| Crystal | Space group | System | Functional | Result | measured |
|---|---|---|---|---|---|
| TaPd | #123 | neutral vacant Ta site (Vac_Ta), cell size N_atoms = 32 | r²SCAN | average DOS within approximately ±0.4 eV of the Fermi level 0.739 states/eV per atom | - |
| Ti2FeCoSb2 | #122 | - | r²SCAN | average DOS within approximately ±0.4 eV of the Fermi level 0.356 states/eV per atom; spin polarisation of the electronic states near the Fermi level -72.90 %; maximum atom-resolved spin moment 1.839 μ_B | - |
| (001)-oriented scheelite-type lithium scandium tetrafluoride surface | - | film thickness 7.5 Å | HSE | CBM depth below vacuum 2.30 eV | - |
| Nb2PtGa3 | #194 | neutral vacant Nb site (Vac_Nb), cell size N_atoms = 36 | LDA (VWN) | average DOS within approximately ±0.4 eV of the Fermi level 0.455 states/eV per atom | - |
| CsCdBrCl2 | #123 | - | DFT-LDA | hole conductivity effective mass (directional harmonic mean) 0.517 m_0 | - |
| PtTe | #166 | Zr substituting for Pt (Zr_Pt), 1-in-14 replacement | HSE | average DOS within approximately ±0.4 eV of the Fermi level 0.385 states/eV per atom | - |
| (010)-oriented iridium monosilicide surface | #14 | film thickness 6.8 Å | HSE | work function Φ 4.86 eV | IrSi (Pnma): work function = 5.08 eV (photoemission in UHV) |
| Ba2GeP2 | #14 | In substituting for Ge (In_Ge), 1-in-8 replacement | GGA-PBEsol | calculated energy gap between occupied and unoccupied states 0.026 eV | - |
| ordered Mg0.125Zn0.875O | #160 | Co substituting for Zn (Co_Zn) (site 4 of 7), 1-in-21 replacement | PBEsol+DMFT | long-time d-shell moment in the paramagnet (maximum over sites) 2.861 μ_B; maximum instantaneous local moment of a d shell 2.885 μ_B | - |
| ordered HgS0.1Se0.1Te0.8 | #1 | neutral O at an interstitial site (O_i), cell size N_atoms = 40 | HSE | calculated largest eigenvalue gap in the neighborhood of the Fermi level 0.226 eV; calculated energy gap between occupied and unoccupied states 0.226 eV | - |
| CaYNi2As2 | #164 | neutral vacant Ca site (Vac_Ca), cell size N_atoms = 24 | DFT-LDA | average DOS within approximately ±0.4 eV of the Fermi level 0.715 states/eV per atom | - |
| YAP (yttrium orthoaluminate) | - | Ge substituting for O (Ge_O) (5-fold site), 1-in-24 replacement | HSE | substitution energy E_sub 12.92 eV | - |